{"formula": "AuAg2Sn", "sg": "Ama2", "xc": "SevenNet-l3i5 (machine-learned potential)", "wavenumber of the lowest-lying optical phonon at the Brillouin zone centre (negative if imaginary) [cm-1]": 21.18}
{"formula": "ordered AlP0.25As0.75", "sg": "Cc", "xc": "PET-OMAD-S (machine-learned potential)", "bulk modulus K [GPa]": 71}
{"formula": "KGeAsCl2", "sg": "P-6m2", "case": "P = 3 GPa", "xc": "LAK", "volume [Å3/atom]": 26.8}
{"formula": "Pb2SnTiO6", "sg": "P4mm", "xc": "GGA-PBEsol", "remark": "doubtful", "electron effective mass [m0]": 0.78}
{"formula": "calcite-type gallium borate", "case": "+2% (10-10) biaxial strain", "xc": "LDA", "remark": "doubtful", "directionally averaged hole effective mass (harmonic mean) [m0]": 1.611}
{"formula": "ordered LiIn0.5Al0.5Te2", "sg": "I-4", "xc": "GGA-PBEsol", "mass density [g/cc]": 4.465, "⟨dNN⟩ [Å]": 2.673, "cell length a [Å]": 6.380, "c-axis lattice parameter [Å]": 12.17, "⟨dNN⟩ (Te site, 4-fold coordination) [Å]": 2.722}
{"formula": "Ca6MgTl", "sg": "R-3m", "case": "+1.5% (0001) biaxial strain", "xc": "SevenNet-l3i5 (machine-learned potential)", "volume [Å3/atom]": 35.4}
{"formula": "Hg2ClI", "sg": "I4mm", "case": "+1% uniaxial strain along [110]", "xc": "rev-vdW-DF2", "elastic strain energy [meV/atom]": 0.210, "uniaxial stress (tension positive) [GPa]": 0.283}
{"formula": "ordered ScTa0.5Nb0.5O4", "sg": "I-4", "xc": "PBE0", "calculated lowest direct band-gap energy E_dir [eV]": 6.107}
{"formula": "SbCrN", "sg": "P4/nmm", "xc": "GGA-PBE", "D(E) averaged from about 0.2 eV below to about 0.2 eV above EF [states/eV per atom]": 0.562, "spin polarization near EF [%]": 34.12, "largest on-site spin moment [μB]": 0.220}
{"formula": "ordered Ta0.5Nb0.5MoS4", "sg": "Pm", "case": "-1.2% uniaxial strain parallel to [010]", "xc": "rVV10", "volume [Å3/atom]": 19.0}
{"formula": "ordered Ga0.75Al0.25As", "sg": "Pmm2", "case": "uniaxially strained by +3% along [100], zero transverse strain", "xc": "GGA-PBEsol", "elastic strain energy [meV/atom]": 7.917, "uniaxial stress (tension positive) [GPa]": 3.731}
{"formula": "Hf3Ti4N7", "sg": "R-3m", "case": "at 16 GPa", "xc": "GGA-PBE", "volume [Å3/atom]": 10.0}
{"formula": "Cd6S2SeTe3", "sg": "Cm", "case": "+1% (001) biaxial strain", "xc": "LDA", "electron effective mass [m0]": 0.06}
{"formula": "MgAl2SiO6", "sg": "P-3m1", "case": "-1.5% (0001) biaxial strain", "xc": "LDA (VWN)", "directionally averaged hole effective mass (harmonic mean) [m0]": 1.229}
{"formula": "In5GaSe5S", "sg": "P3m1", "case": "uniaxially strained by +3% along [1-100], zero transverse strain", "xc": "SevenNet-l3i5+D3(BJ) (machine-learned potential)", "elastic strain energy [meV/atom]": 5.028, "uniaxial stress (tension positive) [GPa]": 1.877}
{"formula": "SbBP2", "sg": "R3m", "xc": "PET-OMat-S (machine-learned potential)", "remark": "without LO-TO splitting", "highest optical phonon frequency at Γ [cm-1]": 620}
{"formula": "ScIrSi3", "sg": "I4mm", "xc": "RPBE", "D(E) averaged from about 0.2 eV below to about 0.2 eV above EF [states/eV per atom]": 0.310}
{"formula": "In3GaN3As", "sg": "P3m1", "xc": "PET-OMAD-S (machine-learned potential)", "volume [Å3/atom]": 17.0}
{"formula": "GaP", "sg": "R-3m", "case": "+0.75% biaxial strain in the (0001) plane", "xc": "GGA-PBEsol", "remark": "without LO-TO splitting", "highest optical phonon frequency at Γ [cm-1]": 456, "experiment": "unstrained GaP (zinc blende, F-43m): highest zone-centre phonon 367 cm⁻¹ (Raman spectroscopy)"}
{"formula": "Al2SeS", "case": "sheet", "xc": "r²SCAN", "CBM depth below vacuum [eV]": 3.85}
{"formula": "GdFe2Si2", "sg": "I4/mmm", "case": "on the lattice of GdRu2Si2", "xc": "GGA-PBEsol", "D(E) averaged from about 0.2 eV below to about 0.2 eV above EF [states/eV per atom]": 0.762, "spin polarization near EF [%]": -0.98, "largest on-site spin moment [μB]": 6.812}
{"formula": "WRe3", "sg": "Pmma", "xc": "GGA-PBEsol", "D(E) averaged from about 0.2 eV below to about 0.2 eV above EF [states/eV per atom]": 0.854}
{"formula": "BaMgC2O6", "sg": "R-3c", "case": "at 16 GPa", "xc": "GGA-PBE", "(V − V0)/V0 [%]": -16.01}
{"formula": "face-centered cubic gold", "xc": "r²SCAN", "volume [Å3/atom]": 17.8, "experiment": "volume 16.88 Å³/atom (293 K, diffraction)"}
{"formula": "HfCrNbN3", "sg": "Imm2", "case": "P = 16 GPa", "xc": "GGA-PBE", "magnetization M [μB per atom]": 0.35}
{"formula": "ordered Ge0.5Si2.5N4", "sg": "Pm", "case": "-4.5% (001) biaxial strain", "xc": "GGA-PBE", "volume [Å3/atom]": 10.3}
{"formula": "cubic germanium telluride", "xc": "GW (G0W0 from PBE)", "remark": "doubtful: the step to a band edge, which was taken from another method's bands, may not hold here", "calculated lowest direct band-gap energy E_dir [eV]": 0.279}
{"formula": "ordered Ga2Se0.5Te2.5", "sg": "Cm", "xc": "r²SCAN", "remark": "doubtful: it includes the strain energy of another functional's geometry", "heat of formation [eV/atom]": -0.19}
{"formula": "ZrNbF6", "sg": "Fm-3m", "case": "+0.5% biaxial strain in the (111) plane", "xc": "GGA-PBE", "volume [Å3/atom]": 18.3}
{"formula": "ordered In0.75Ga0.25AlO3", "sg": "R3", "xc": "r²SCAN", "calculated lowest direct band-gap energy E_dir [eV]": 3.385}
{"formula": "Ni2Cu3Al2", "sg": "R3m", "case": "-2% (0001) biaxial strain", "xc": "GGA-PBEsol", "remark": "doubtful", "strain along the (0001) plane normal [%]": 1.337}